trigonal AlBCO [#156] by rev-vdW-DF2 → formation enthalpy -1.2 eV/atom
ZnSiS3 [Cc] by DFT (PBEsol) → V/N 20 Å³ per atom
Sb4SeS3I4 [Pm] by PBEsol0 → calculated energy gap 2.4 eV
tetragonal HfZrSr₂O₆ [#87] by SevenNet-0 (machine-learned potential) → V/N 14 Å³ per atom
SrAuSi3 [I4mm] by DFT (PBEsol) → V/N 19 Å³ per atom
YNbO4 [P2/c], W substituting for Nb, 1 in 4 by PBE0@PBE → calculated maximum bandgap in the neighbourhood of the Fermi energy 3.415 eV, calculated gap between the highest occupied and lowest unoccupied levels 2.084 eV, total spin moment per cell 1 μB, maximum spin magnetic moment on a single atom 0.635 μB; vs measured: undoped YNbO4 (C2/c): band gap = 4.1 eV (powder, absorption edge and luminescence excitation)
TiCrO4 [Cmmm] by DFT (PBE) → a 6.451 angstrom, lattice parameter b 6.483 angstrom, cell parameter along the c axis 2.937 angstrom, density ρ 4.431 g/cm³, average distance from each atom to its closest neighbor 1.929 angstrom, closest atom–atom distance 1.914 angstrom
ZnSiN2 [P3m1], (11-20) surface, 9.1 Å film by revPBE+D3(BJ) (remark: doubtful: it includes the strain energy of another functional's geometry) → surface energy per unit area 1.5 J/m^2